Calculated properties

Sr2MnO3Cl (P4/nmm) by PBEsol → density of states within about 0.4 eV of the Fermi energy 0.184 states/eV per atom, spin polarization around the Fermi energy 94.46 %, largest atomic spin magnetic moment 3.249 μ_B
MnFe2Al (I4/mmm), Si_Al center, 1 of 8 replaced by r²SCAN (remark: doubtful: the moment doesn't fit the electron count, so bands are partly filled on this k-mesh) → computed energy separation between the highest filled and lowest empty states 0.000 eV
ordered Ga0.75Al0.25P0.375As0.625 (Pm), Al_P⁰ center (site 1 of 3), 32-atom supercell, referenced to the pure elements by PET-OMat-S (machine-learned potential) → formation enthalpy 2.47 eV
LaFe2Si (R3m), (11-20) surface, 5.9 Å thick by HSE12s → density of states within about 0.2 eV of the Fermi energy 0.463 states/eV per atom, spin polarization around the Fermi energy 2.08 %, largest atomic spin magnetic moment 3.109 μ_B
TiPd3Zn2 (P4/mmm), (110) surface, 8.1 Å thick by PET-OMat-S (machine-learned potential) → surface energy γ 1.42 J/m^2
LaPt2Al3 (P6/mmm) by r²SCAN → density of states within about 0.4 eV of the Fermi energy 0.495 states/eV per atom
Sc2MnS4 (Fd-3m) by HSE06 (remark: not the ground state) → computed maximum bandgap in the neighbourhood of the Fermi energy 1.946 eV, computed energy separation between the highest filled and lowest empty states 1.946 eV, largest atomic spin magnetic moment 4.487 μ_B; vs measured: ordered moment 5.27 μB (cubic spinel, single crystal, for Mn, 1.38 K, single-crystal neutron diffraction refinement)
Ca2Pd4InSb3 (P-4m2), Sb_Ca⁰ center, 30-atom supercell, referenced to the pure elements by r²SCAN → formation enthalpy 2.91 eV
Ti3CN2 (P4/nmm) by r²SCAN → density of states within about 0.4 eV of the Fermi energy 0.330 states/eV per atom
VNi5P (P4/mmm) by LDA → net magnetization 0.10 μB/atom
Ti2Ni2AlBi (I-42d), (110) surface, 6.2 Å thick by SOGGA → electron work function 4.10 eV
Pt4Zn3Ga (C2/m) by HSE06 → density of states within about 0.4 eV of the Fermi energy 0.176 states/eV per atom
SnSiTe3 (P-1) by HSE06 → computed energy separation between the highest filled and lowest empty states 0.136 eV
CrZrCN (R3m), V_N⁰ center, 28-atom supercell, referenced to the pure elements by r²SCAN (remark: not the ground state) → formation enthalpy 2.53 eV
RbInP (C2/m) by r²SCAN+rVV10+SOC → me* 0.33 m₀
ordered Cd0.25Zn0.75S0.5Te0.5 (P3m1), (11-20) surface, 4.1 Å thick by HSE06 → ionization energy 6.31 eV